Simulation summary

Mn4Cu3Al (space group Immm, #71) by GGA-PBEsol -> atomic volume 11.2 Å³/atom
TaRu3 (space group Pm-3m, #221) by r²SCAN -> atomic volume 14.5 Å³/atom
SrLaAgZn (space group Pm), Pm order with 50% unlike pairs by PET-MAD-S 1.6 (machine-learned potential) -> atomic volume 29.3 Å³/atom
MgZnS2 (space group P3m1, #156) by r²SCAN -> atomic volume 21.1 Å³/atom
ScPt2Cd (space group Fm-3m, #225) by GGA-PBEsol -> atomic volume 17.0 Å³/atom
C7H4Br2Se (space group P21/m, #11) by r²SCAN+D3(BJ) -> atomic volume 14.3 Å³/atom
Lu2AsSb (space group R-3m, #166) by r²SCAN -> atomic volume 25.5 Å³/atom
Fe3NiSi4 (space group R3, #146) by SevenNet-l3i5 (machine-learned potential) -> atomic volume 11.1 Å³/atom
FeB-type hafnium monosilicide (space group Pnma, #62) by optB88-vdW -> atomic volume 17.2 Å³/atom; vs expt.: volume 16.97 Å³/atom (diffraction)
Mg2Ni2Si3 (space group C2/m, #12), -2% [100] uniaxial strain by r²SCAN -> atomic volume 13.7 Å³/atom
Sc3SnC2 (space group P63/mmc) by rMS-RPBEl -> atomic volume 17.0 Å³/atom
Ag8Ni (space group I4/mmm, #139), +1.5% equibiaxial strain in (001) by HSE12 -> atomic volume 17.0 Å³/atom
Pd3AgSn2Sb6 (space group R-3, #148) by r²SCAN -> atomic volume 23.9 Å³/atom
HfZrMoO6 (space group Cm, #8) by GGA-PBEsol -> atomic volume 11.0 Å³/atom
Nb3MoSi2 (space group Fmm2, #42) by PET-MAD-S 1.6 (machine-learned potential) -> atomic volume 15.8 Å³/atom
LaTiNO2 (space group I212121) by r²SCAN -> atomic volume 12.3 Å³/atom
CsNaBi2Ti4O12 (space group Amm2, #38), -0.5% equibiaxial strain in (001) by HSE -> atomic volume 14.1 Å³/atom
C12H16NiO2Te8 (space group P-1, #2) by rVV10 -> atomic volume 14.6 Å³/atom
GaSiO3 (space group P-31m) by BLYP -> atomic volume 12.2 Å³/atom
BaCa2GaO4F (space group I4/mcm, #140), -2% equibiaxial strain in (001) by PET-OMat-S (machine-learned potential) -> atomic volume 13.8 Å³/atom
Mg3CuO4 (space group Cmmm) by GGA-PBEsol -> atomic volume 9.4 Å³/atom
CdZn4Se3Te2 (space group Cm, #8), +0.8% equibiaxial strain in (001) by r²SCAN -> atomic volume 26.3 Å³/atom
HfTaS2Se2 (space group C2/m, #12) by rev-vdW-DF2 -> atomic volume 22.0 Å³/atom
Cu2NiSn (space group R3m), at 10 GPa by GGA-PBEsol -> atomic volume 12.6 Å³/atom; vs expt.: Cu2NiSn (Fm-3m) at ambient pressure: volume 13.26 Å³/atom (diffraction)